Crystal  Space group  System  Method  Remark  Result  lab value
GaPtU  P$\bar{6}$2m  -  PET-OMat-S (machine-learned potential)  -  volume per atom 19.6 Å³/atom  -
Sc6CN2  -  (100) film, about 14 Å thick (on the ordered crystal's own axes), with Al for the outermost Sc  PBEsol  -  average distance from each atom to its closest neighbor 2.057 Å; geometric thickness (center to center of the outermost atoms) 10.86 Å; nearest-neighbor distance between a substituted site and the rest of the film 1.815 Å  -
Al$_2$NiO$_4$  I4$_1$/amd  tantalum replacing aluminum, 1 in 8  HSE06  -  density of states within about 0.4 eV of the Fermi energy 0.017 states/eV per atom; total spin magnetic moment of the cell 6 μB; largest local spin magnetic moment μ$_{spin}$ 1.632 μB  -
In$_4$CaSr$_2$O$_9$  R32  -  SevenNet-0+D3(BJ) (machine-learned potential)  -  C$_{44}$ 29.40 GPa; highest zone-center phonon frequency of the computed cell 604.0 1/cm; Poisson's ratio (Voigt–Reuss–Hill average) 0.345; isotropic aggregate V$_P$ 5.571 km/s; transverse wave speed c$_T$ in a polycrystalline solid 2.711 km/s; Debye temperature from elastic constants 370.6 K  -
AlAgCo(1 1 0) slab  I4mm  8.2 Å film  r2SCAN+rVV10  -  vacuum work function 4.76 eV  -
MgMoO4  C2/c  -  HISS  -  calculated E$_g$ 5.42 eV  MgMoO4 (C2/m): optical gap = 4.97 eV (the energy at which the edge's Urbach tails converge, from 100 to 500 K, by optical absorption, on a single crystal)
ordered TaMoSe$_{3.5}$Te$_{0.5}$  Pm  neutral selenium on the molybdenum site (next to 6 Se), 24-atom cell  r2SCAN+rVV10  -  average nearest-neighbor outward relaxation at the defect site 0.146 Å; largest atomic shift in the host crystal 0.301 Å  -
AuAgRb$_2$H$_6$  I4/mmm  neutral silver monovacancy, 40-atom cell  PBEsol  -  total spin magnetic moment of the cell 1 μB; largest local spin magnetic moment μ$_{spin}$ 0.113 μB  -
GeSi$_{11}$  C222  arsenic replacing germanium, 1 in 4  PBEsol  -  substitution energy 0.30 eV  -
PbFAt  P4/nmm  two-dimensional (2D) nanosheet, 1 layer  HSE06  -  conduction band minimum below the vacuum level 3.97 eV  -
ordered In$_{0.375}$Ga$_{0.625}$Se$_{0.5}$S$_{0.5}$  P1  neutral selenium monovacancy (site 1 of 4), 32-atom cell  SCAN0  -  calculated largest energy gap near the Fermi level 1.955 eV; calculated energy gap between occupied and unoccupied states 1.955 eV  -
Cu$_3$AgSr$_2$As$_4$  C222  -  TASK  -  density of states within about 0.4 eV of the Fermi energy 0.316 states/eV per atom  -
Al$_3$In$_3$As$_4$Sb$_2$  P2  -  HSE06  -  calculated largest energy gap near the Fermi level 1.182 eV; calculated energy gap between occupied and unoccupied states 1.182 eV  -
ordered Mg$_{0.5}$Hg$_{0.5}$Te(11$\bar{2}$0) slab  P3m1  4.6 Å film  TM  -  surface energy 0.25 J/m^2  -
Pt$_2$LaMg$_2$  P2/m  -  r2SCAN  -  lattice parameter along the a axis 4.259 Å; b 4.244 Å; lattice constant c 5.880 Å  -
CdSrSbBr  R$\bar{3}$m  arsenic replacing antimony, 1 in 8  r2SCAN+D3(BJ)  doubtful  calculated largest energy gap near the Fermi level 0.702 eV  -